Simulation summary

## CoFeNiPd (space group Pmmm, #47), -1.5% uniaxial strain along [010]
GGA-PBEsol results
total magnetic moment per atom: 1.4 μB/atom
measured: unstrained CoFeNiPd (alloy, Fm-3m): saturation moment per atom = 1.453 μB (50 K, isothermal magnetization)